Simulation summary

Formula  Space group  Case  Theory  Remark  Result  measured
ordered Si<sub>0.5</sub>Ge<sub>0.5</sub>  Cm, monoclinic  ε<sub>biax</sub> = -2% in the (010) plane  vdW-DF-C09  -  calculated minimum direct energy gap 0.481 eV  -
mercury(II) sulfate  F-43m, cubic  at 6 GPa  PET-MAD-S 1.6+D3(BJ) (machine-learned potential)  -  cell volume per atom 22.7 A^3/atom  HgSO4 (Pmn21) at ambient pressure: volume = 12.65 Å³/atom (diffraction)
LiAuTe (lithium gold telluride)  Fddd, orthorhombic  -  GGA-PBE  -  formation energy per atom -0.52 eV per atom  -
HfZrSe<sub>2</sub>Te<sub>2</sub>  -  two-dimensional structure  MS2  -  vacuum work function 4.92 eV  -
RuCoNi  P3m1  +2% biaxial strain in the (0001) plane  PET-OMat-S (machine-learned potential)  -  E<sub>strain</sub> 13.60 meV atom⁻¹; avg. in-plane stress (+ = tension) 8.670 GPa  -
B<sub>2</sub>PN  P-4m2, tetragonal  -  GGA-PBEsol  -  bulk modulus 232 GPa  -
RbCdBr3  P63mc  -  HSE06@PBE  -  calculated energy gap 3.85 eV  -
MgHg5O6  Cm  -  MACE-MPA-0 (machine-learned potential)  -  formation energy per atom -0.71 eV per atom  -
Hf<sub>5</sub>C<sub>4</sub>N  R-3m, rhombohedral  ε<sub>biax</sub> = +3.6% in the (0001) plane  r2SCAN meta-GGA  -  (0001) out-of-plane strain -1.690 %  -
In<sub>2</sub>GaSb<sub>3</sub> (indium gallium antimonide)  I-4m2, tetragonal  -  GGA-PBE  doubtful  modulus of rigidity (Hill average) 20.44 GPa; Young's modulus (Voigt–Reuss–Hill average) 52.19 GPa; elastic stiffness constant C<sub>11</sub> 68.10 GPa; elastic stiffness constant C<sub>12</sub> 19.34 GPa; elastic stiffness constant C<sub>13</sub> 29.01 GPa; elastic stiffness constant C<sub>33</sub> 59.71 GPa  -
Ga<sub>2</sub>Sb<sub>2</sub>SeTe<sub>5</sub>  Cm, monoclinic  -  PBE+D3(BJ)  -  mean density of states in a window of roughly ±0.2 eV centred on E<sub>F</sub> 0.358 states/eV per atom  -
WSnS<sub>4</sub> (tungsten tin sulfide)  Imma, orthorhombic  -  r2SCAN meta-GGA  -  cell volume per atom 22.9 A^3/atom  -
germanium(II) sulfide  Cmcm, orthorhombic  -  rev-vdW-DF2  -  lattice parameter a 3.867 angstrom; unit cell dimension b 10.80 angstrom; unit cell dimension c 3.866 angstrom; ρ 4.308 g/cm3; average nearest-neighbor distance ⟨d<sub>NN</sub>⟩ 2.387 angstrom; minimum Ge–neighbor distance d<sub>min</sub> 2.387 angstrom  GeS (amorphous): density = 3.31 g/cm³ (freshly precipitated powder)
InPO<sub>3</sub>  R32, rhombohedral  -  r2SCAN meta-GGA  doubtful: it includes the strain energy of another functional's geometry  formation energy per atom -1.04 eV per atom  -
HfZrTi<sub>2</sub>Si<sub>2</sub>Ge<sub>2</sub>  Pm, monoclinic  ε<sub>biax</sub> = -3% in the (100) plane  revPBE  -  mean density of states in a window of roughly ±0.4 eV centred on E<sub>F</sub> 0.397 states/eV per atom  -
GaAlNP  Pmc2<sub>1</sub>, orthorhombic  -  r2SCAN meta-GGA  doubtful: it includes the strain energy of another functional's geometry  formation energy per atom -0.70 eV per atom  -
ordered W<sub>0.25</sub>Mo<sub>0.75</sub>Te<sub>2</sub>  P-6m2, hexagonal  -  rev-vdW-DF2  -  calculated minimum direct energy gap 0.847 eV  -
SnBi2S6  R3  +1% biaxial strain in the (0001) plane  PBE+D3(BJ)  -  (0001) out-of-plane strain -0.600 %  -
MgSnN2  P3m1  -  revPBE  -  formation energy per atom -0.21 eV per atom  -
Ge<sub>2</sub>BiSbS<sub>5</sub>  R3m, rhombohedral  uniaxial strain ε = +3% along [1-100]  rev-vdW-DF2  -  lattice parameter a 3.945 angstrom; unit cell dimension c 48.48 angstrom; ρ 4.951 g/cm3; average nearest-neighbor distance ⟨d<sub>NN</sub>⟩ 2.636 angstrom; shortest Bi nearest-neighbour distance 2.701 angstrom; maximum first-shell Bi–neighbour separation r<sub>max</sub> 3.009 angstrom  -
ordered Cd<sub>0.5</sub>Hg<sub>0.5</sub>S  P3m1, trigonal  ε<sub>biax</sub> = -0.75% in the (0001) plane  Stillinger-Weber (force field)  without LO-TO splitting  highest phonon wavenumber at q = 0 (without LO–TO splitting) 374 cm^-1  -
BaEu<sub>2</sub>Zr<sub>2</sub>Te<sub>7</sub> (barium europium zirconium telluride)  Cccm, orthorhombic  -  PBE+U  -  magnetic moment 1.16 μ_B/atom  -
K<sub>2</sub>VNbO<sub>6</sub> (potassium vanadium niobium oxide)  P4/mmm, tetragonal  -  SevenNet-0 (machine-learned potential)  -  modulus of rigidity (Hill average) 99.55 GPa; Young's modulus (Voigt–Reuss–Hill average) 250.4 GPa; elastic stiffness constant C<sub>11</sub> 337.4 GPa; elastic stiffness constant C<sub>12</sub> 80.87 GPa; elastic stiffness constant C<sub>13</sub> 87.38 GPa; elastic stiffness constant C<sub>33</sub> 364.9 GPa  -
ZrSiC<sub>2</sub>  P6<sub>3</sub>mc, hexagonal  -  r2SCAN meta-GGA  -  formation energy per atom -0.10 eV per atom  -
PbCdS<sub>2</sub> (lead cadmium sulfide)  Pmn2<sub>1</sub>, orthorhombic  -  WC  -  cell volume per atom 23.6 A^3/atom  -
CoNiCu intermetallic  P3m1, trigonal  ε<sub>biax</sub> = -1.5% in the (10-10) plane  EAM (force field)  -  E<sub>strain</sub> 4.764 meV atom⁻¹; avg. in-plane stress (+ = tension) -4.613 GPa  -
SnGe<sub>3</sub>Si<sub>2</sub>N<sub>8</sub>  Pm, monoclinic  -  GGA-PBE  -  lattice parameter a 8.041 angstrom; unit cell dimension b 3.097 angstrom; unit cell dimension c 8.139 angstrom; ρ 4.752 g/cm3; average nearest-neighbor distance ⟨d<sub>NN</sub>⟩ 1.811 angstrom; β (conventional cell) 119.5 °  -
ZrRu<sub>2</sub>Nb<sub>2</sub>N<sub>5</sub> (zirconium ruthenium niobium nitride)  Imm2, orthorhombic  -  MACE-MPA-0 (machine-learned potential)  -  formation energy per atom -0.56 eV per atom  -
MnFe<sub>7</sub> intermetallic  P2/m, monoclinic  -  WC  -  magnetic moment 1.99 μ_B/atom  -
strontium tin oxide  Cmcm, orthorhombic  -  GGA-PBE  -  cell volume per atom 13.8 A^3/atom  SrSnO3 (Pnma): volume = 13.13 Å³/atom (diffraction)
NaGe2N3  Cmc21  -0.75% uniaxial strain along [010]  optB88-vdW  -  calculated minimum direct energy gap 2.549 eV  -
Ge<sub>2</sub>ZrSiN<sub>4</sub>  I-4, tetragonal  -  PET-OMAD-S (machine-learned potential)  -  lowest optical phonon frequency at Γ (imaginary shown as negative) -264.8 cm^-1  -